First-principles data

According to r2SCAN, zb-Zn₀.₆₇Mg₀.₃₃O with 2.08% Se on the anion sublattice (stress-free, one quasi-random Zn32Mg16O47Se cell) (remark: not checked against measurements) has a lattice constant a of 4.575 Å.
According to PBEsol, AlN with 6.25% cation-site Hf doping compensated by 2.08% cation-site vacancies in the layered-hexagonal (h-BN-type) phase, layers held planar (clamped to the wurtzite phase's (0001) plane at -2% biaxial strain, one quasi-random Al44Hf3N48 cell) (remark: not checked against measurements) has a lattice constant a of 3.084 Å and a lattice constant c of 4.608 Å.
When CoPtO2 (R-3m) is measured, a = 2.82, c = 17.8 Å (delafossite). At the PBEsol level, delafossite platinum cobaltate shows a lattice constant a of 2.8094 Å and a lattice constant c of 17.7011 Å.
According to r²SCAN+rVV10, Al₀.₇₅Sc₀.₂₅N (zinc blende, compensating vacancies: 2.08% of cation sites, 2.08% of N sites) (stress-free, one quasi-random Al35Sc12N47 cell) has a lattice constant a of 4.491 Å.
At the LDA level, wurtzite Zn0.67Mg0.33O with La on 4.17% of the cation sites and compensating vacancies on 2.08% of the cation sites (stress-free, one quasi-random Zn29Mg16La2O48 cell) (remark: not checked against measurements) shows a lattice constant a of 3.248 Å and a lattice constant c of 5.076 Å.
According to LDA, Al-substituted perovskite BaZrO₃ (1 Al_Zr + 1 H_i per 8 f.u.) (lowest arrangement found, stress-free, space group P1, pseudocubic axes a ≤ b ≤ c) (remark: not checked against measurements) has a lattice constant a of 4.104 Å, a lattice constant b of 4.130 Å, a lattice constant c of 4.131 Å, a volume per formula unit of 70.01 Å³, a mean bond angle at the anions that join octahedra of 171.5 degrees and a largest deviation of a cell angle from 90° of 0.6 degrees.
At the PBEsol level, cubic rocksalt (B1) Al₀.₆₇Sc₀.₃₃N with zinc and titanium substituting 2.08% and 2.08% of the cations, respectively (stress-free, one quasi-random Al30Sc16TiZnN48 cell) (remark: not checked against measurements) shows a lattice constant a of 4.220 Å.
According to r2SCAN, zinc blende ZnO with La on 4.17% of the cation sites and compensating vacancies on 2.08% of the cation sites (stress-free, one quasi-random Zn45La2O48 cell) (remark: not checked against measurements) has a lattice constant a of 4.574 Å.